Computed values

- orthorhombic SnSi₂Ge₃ (Imm2), -1% strain applied along the [001] axis: r2SCAN (remark: without LO-TO splitting) top zone-centre optical mode 407 cm^-1
- In2Ga2SSe3 (P3m1), +1.5% biaxial strain in the (0001) plane: PBE+D3(BJ) (remark: without LO-TO splitting) top zone-centre optical mode 278 cm^-1
- PbCaTi2O6 (I-42m): PBE+U (remark: without LO-TO splitting) top zone-centre optical mode 768 cm^-1
- orthorhombic InS (Pnnm): MACE-MPA-0 (machine-learned potential) (remark: doubtful: it relaxed to a cell whose proportions differ from the given one's by over 8%; without LO-TO splitting) top zone-centre optical mode 304 cm^-1; vs lab value: highest zone-centre phonon 317.6 cm⁻¹ (single crystal, 300 K, Raman scattering)
- w-AlN, at the lattice parameters of GaN: PET-MAD-S 1.6+D3(BJ) (machine-learned potential) (remark: without LO-TO splitting) top zone-centre optical mode 676 cm^-1; vs lab value: AlN (F-43m): highest zone-centre phonon 646 cm⁻¹ (film, infrared spectroscopic ellipsometry)
- Sb2Te3 (R-3m): vdW-DF-cx (remark: without LO-TO splitting) top zone-centre optical mode 165 cm^-1; vs lab value: highest zone-centre phonon 165 cm⁻¹ (rhombohedral, Raman spectroscopy)
- 1T-HfSe2 (P-3m1), +3% shear strain between [11-20] and [0001]: PBE+D3(BJ) (remark: without LO-TO splitting) top zone-centre optical mode 219 cm^-1
- rhombohedral SrZrN₂ (R3̄m), -1.6% (0001) biaxial strain: BLYP (remark: without LO-TO splitting) top zone-centre optical mode 585 cm^-1